Computed values

trigonal Ga2TaSr3O9 (P-3m1) / MS1 / average DOS within approximately ±0.4 eV of the Fermi level: 0.448 states/eV per atom
Heusler SnCo2Mn / HISS (remark: doubtful: the run may have ended in a false, metastable or unconverged electronic or spin state) / average DOS within approximately ±0.4 eV of the Fermi level: 0.338 states/eV per atom / spin polarisation in the vicinity of the Fermi level: -49.17 % / maximum atom-resolved spin moment: 4.332 μ_B [experiment: ordered moment 3.6 μB (L2_1, for Mn)]
tetragonal Ga5RhSc (P4/mmm) / rSCAN / average DOS within approximately ±0.4 eV of the Fermi level: 0.282 states/eV per atom
tetragonal Ga4PBi2Sb (P-42m) / rSCAN / average DOS within approximately ±0.4 eV of the Fermi level: 0.067 states/eV per atom / alloy formation enthalpy from the P-43m parent compounds Ga4PBi3 and Ga4PSb3: 4.182 meV atom⁻¹
orthorhombic SnInNi2 (Pmm2) / r²SCAN+SOC / average DOS within approximately ±0.4 eV of the Fermi level: 0.483 states/eV per atom
Ni2Ge (P63/mmc), Mo substituting for Ge, 1 in 12 / HSE06 / average DOS within approximately ±0.4 eV of the Fermi level: 0.381 states/eV per atom
tetragonal Bi2SnY4 (I-42d), C_i^{×}, 28-atom cell / r²SCAN+rVV10 / average DOS within approximately ±0.4 eV of the Fermi level: 0.692 states/eV per atom
Heusler Co2MnSi / HSE06 / average DOS within approximately ±0.4 eV of the Fermi level: 0.269 states/eV per atom / spin polarisation in the vicinity of the Fermi level: 30.20 % / maximum atom-resolved spin moment: 3.460 μ_B [experiment: ordered moment 3.57 μB (Heusler, for Mn)]
PrRu2P2 (I4/mmm) / HISS / average DOS within approximately ±0.4 eV of the Fermi level: 0.254 states/eV per atom / spin polarisation in the vicinity of the Fermi level: 2.50 % / maximum atom-resolved spin moment: 2.003 μ_B
orthorhombic Ni2Co2Hf3Si5 (Pmm2), V_Hf^{×} (site 2 of 2), 24-atom cell / HSE06 / average DOS within approximately ±0.4 eV of the Fermi level: 0.319 states/eV per atom / spin polarisation in the vicinity of the Fermi level: 1.96 % / net spin magnetisation per cell: 2.93 μ_B / maximum atom-resolved spin moment: 1.856 μ_B
hexagonal Co3Si (P6_3/mmc), Al_Si, 1 in 6 / r2SCAN / average DOS within approximately ±0.4 eV of the Fermi level: 0.908 states/eV per atom / spin polarisation in the vicinity of the Fermi level: -60.96 % / net spin magnetisation per cell: 23.57 μ_B / maximum atom-resolved spin moment: 1.436 μ_B
trigonal Ga3PdCa3Ge2 (P31m), Si_Ge, 1 in 6 / PBEsol / average DOS within approximately ±0.4 eV of the Fermi level: 0.351 states/eV per atom
tetragonal AlLa2Mg (P4/mmm), Zn_Al, 1 in 8 / rev-vdW-DF2 / average DOS within approximately ±0.4 eV of the Fermi level: 0.897 states/eV per atom
Sn4S4Se3Te (Pm), neutral S vacancy (site 4 of 4), 24-atom cell / r²SCAN+D3(BJ) / average DOS within approximately ±0.4 eV of the Fermi level: 0.089 states/eV per atom
tetragonal Nb3Si2 (P4/mbm), Fe_Nb (4-fold site), 16.7% Fe / r2SCAN / average DOS within approximately ±0.4 eV of the Fermi level: 0.516 states/eV per atom / spin polarisation in the vicinity of the Fermi level: -6.23 % / net spin magnetisation per cell: 3.374 μ_B / maximum atom-resolved spin moment: 2.923 μ_B
tetragonal AgPd14Mn (P4/mmm) / r2SCAN / average DOS within approximately ±0.4 eV of the Fermi level: 1.149 states/eV per atom / spin polarisation in the vicinity of the Fermi level: -19.77 % / maximum atom-resolved spin moment: 4.303 μ_B
Pt5Al (P-62m) / r²SCAN+SOC / average DOS within approximately ±0.4 eV of the Fermi level: 0.852 states/eV per atom
monoclinic In7As2Sb5 (C2/m), Sn_As, 1 in 6 / v2-sregTM / average DOS within approximately ±0.4 eV of the Fermi level: 0.545 states/eV per atom
D03 GaFe3 / vdW-DF2 / average DOS within approximately ±0.4 eV of the Fermi level: 1.078 states/eV per atom / spin polarisation in the vicinity of the Fermi level: -36.78 % / maximum atom-resolved spin moment: 2.374 μ_B [experiment: ordered moment 2.5 μB (for Fe)]
rhombohedral CuSr2Ba (R3m) / HSE06 / average DOS within approximately ±0.4 eV of the Fermi level: 0.886 states/eV per atom
rhombohedral PdCo6 (R-3m), Ir_Co (site 1 of 3), 4.17% Ir / r2SCAN / average DOS within approximately ±0.4 eV of the Fermi level: 0.832 states/eV per atom / spin polarisation in the vicinity of the Fermi level: -64.97 % / net spin magnetisation per cell: 43.92 μ_B / maximum atom-resolved spin moment: 1.959 μ_B
monoclinic Ni2Pd2Ca3SrAs8 (Cm) / PBEsol / average DOS within approximately ±0.4 eV of the Fermi level: 0.371 states/eV per atom / alloy formation enthalpy from the Amm2 parent compounds Sr2PdNiAs4 and Ca2PdNiAs4: 5.764 meV atom⁻¹
hexagonal GaMo2TiC2 (P6_3/mmc) / r²SCAN+D3(BJ)-ATM / average DOS within approximately ±0.4 eV of the Fermi level: 0.414 states/eV per atom
rhombohedral In4Y3 (R-3) / HSE06 / average DOS within approximately ±0.4 eV of the Fermi level: 0.527 states/eV per atom
orthorhombic TiCo4Rh3 (Pmm2) / r2SCAN (remark: doubtful) / average DOS within approximately ±0.4 eV of the Fermi level: 0.979 states/eV per atom / spin polarisation in the vicinity of the Fermi level: -25.19 % / maximum atom-resolved spin moment: 1.976 μ_B
CaPd6Bi (P4/mmm) / r2SCAN / average DOS within approximately ±0.4 eV of the Fermi level: 0.477 states/eV per atom
tetragonal AuPd14Zr (P4/mmm), C_i^{×}, 32-atom cell / GAM / average DOS within approximately ±0.4 eV of the Fermi level: 0.943 states/eV per atom
orthorhombic NiNbB2 (Pnma) / HSE06 (remark: doubtful: the average over energy may be far from the value at the Fermi level itself, and can even change the other way) / average DOS within approximately ±0.4 eV of the Fermi level: 0.260 states/eV per atom
tetragonal RhNb3 (P4/mmm), W_Nb (next to 8 Nb), 1 in 24 / HISS / average DOS within approximately ±0.4 eV of the Fermi level: 0.587 states/eV per atom
hexagonal ordered Hf0.75Zr0.25N (P-6m2), C_N (next to 6 Hf), 1 in 16 / r2SCAN / average DOS within approximately ±0.4 eV of the Fermi level: 0.234 states/eV per atom
orthorhombic Ir3MgSr2Sb4 (C222) / PBEsol / average DOS within approximately ±0.4 eV of the Fermi level: 0.514 states/eV per atom
NiSiP2 (P-4m2), neutral P-on-Ni antisite, 32-atom cell / LDA / average DOS within approximately ±0.4 eV of the Fermi level: 0.343 states/eV per atom